DFT results

tetragonal Co3Mn (P4/mmm), -2% (001) biaxial strain by revPBE → V/N 11.8 Å³/atom
monoclinic Pt2S8SnZr (C2/m) by PET-OMat-S (machine-learned potential) → incompressibility 39 GPa
trigonal C2Cs2Pd (P-3m1) by mBJ → computed direct gap E_g,dir 2.050 eV
beta-tin(II) telluride by SevenNet-l3i5 (machine-learned potential) → longitudinal acoustic velocity (polycrystalline average) 3.324 km s⁻¹, S-wave velocity of the polycrystalline material 1.890 km s⁻¹, θ_D from elastic constants 195.1 K; vs experiment: longitudinal speed of sound = 3.23 km/s (298 K), transverse speed of sound = 1750 m/s (ultrasonic pulse echo), Debye temperature = 140 K (cubic)
orthorhombic Ge2NiPt2 (Amm2), uniaxial strain ε = +1% along [100] by PBE → lattice parameter a 7.577 Å, lattice parameter b 3.442 Å, length of lattice vector c 11.93 Å, density 12.68 g/cc, nearest-neighbor distance averaged over all atoms 2.504 Å, minimum first-shell coordination distance d_min of Ge 2.460 Å
hexagonal manganese telluride (P63/mmc), +2.4% (0001) biaxial strain by LDA (remark: doubtful) → near-Fermi-level density of states (DOS, window half-width ≈ 0.2 eV) 0.257 states/eV per atom
CdSn2ZnO4 (P4mm) by AM05 → conduction-band effective mass 0.44 m_0
orthorhombic CrLa3O6 (Cmc21) by PBE+U → V/N 16.2 Å³/atom
rhombohedral N8Si3Zr3 (R-3m), uniaxial strain ε = +1.5% along [11-20] by PBEsol → mean transverse strain ε_trans -0.509 %
ahrensite (iron orthosilicate) by WC → near-Fermi-level density of states (DOS, window half-width ≈ 0.4 eV) 0.401 states/eV per atom, degree of spin polarisation around E_F -99.46 %, largest on-site spin moment 3.505 μB; vs experiment: Fe2SiO4 (Pnma): ordered moment = 4.41 μB (single crystal, for Fe, single-crystal neutron diffraction)
tetragonal cobalt antimonate (P42/mnm) by PBE+U → V/N 11.7 Å³/atom; vs experiment: volume = 11.14 Å³/atom (diffraction)
orthorhombic ordered Sr0.5Ba0.5HfO3 (Cmmm), lattice fixed to that of SrBaTi2O6 by PBE (remark: doubtful) → reciprocal of the direction-averaged inverse hole effective mass 1.174 m_0
Ni3Cu3Sn2 (R-3m) by MACE-MPA-0 (machine-learned potential) → ΔH_f -0.06 eV atom⁻¹
zinc-blende GaP (F-43m), +2% uniaxial strain along [110] by LDA → conduction-band effective mass 0.31 m_0; vs experiment: unstrained GaP (F-43m): electron mass = 0.35 m_e (298 K)
hexagonal ordered MnS0.5Se0.5 (P-6m2), uniaxial strain ε = -2% along [1-100] by PBE → computed VBM–CBM gap 0.00 eV
B2 AuCd (Pm-3m), +2.4% biaxial strain in the (001) plane, other dimensions held by PET-MAD-S 1.6 (machine-learned potential) (remark: without LO-TO splitting) → highest optical phonon frequency at Γ 96 1/cm
monoclinic copper diphosphide (P21/c) by PET-OMat-S (machine-learned potential) → V/N 16.1 Å³/atom; vs experiment: volume = 16.14 Å³/atom (diffraction)
marcasite-type ruthenium diphosphide (Pnnm) by PBEsol → wavenumber of the lowest-lying optical phonon at the Brillouin zone centre (negative if imaginary) 191.3 1/cm
rhombohedral Sb2Sn2Te5 (R3m), +2% (0001) biaxial strain by r2SCAN+rVV10 → V/N 33.7 Å³/atom
tetragonal In2Ni2SbSn (P-4m2), lattice fixed to that of Au2In2SnSb by RPBE → near-Fermi-level density of states (DOS, window half-width ≈ 0.2 eV) 0.673 states/eV per atom
cubic Cr4GeS8 (F-43m), lattice fixed to that of V4GeS8 by r2SCAN → largest on-site spin moment 2.940 μB
rhombohedral ordered Hf0.25Zr0.75N (R-3m), lattice fixed to that of HfTi3N4 by PBEsol → nearest-neighbor distance averaged over all atoms 2.136 Å, average of the 6 shortest interatomic distances from the Zr site 2.151 Å
monoclinic BMgNaO3 (C2/c) by LDA → computed direct gap E_g,dir 3.638 eV
tetragonal CdClI2Rb (P4/mmm), at 4 GPa by PBE → lattice parameter a 5.768 Å, length of lattice vector c 5.071 Å, density 4.794 g/cc, nearest-neighbor distance averaged over all atoms 2.936 Å, average of the 2 shortest interatomic distances from the Cd site 2.536 Å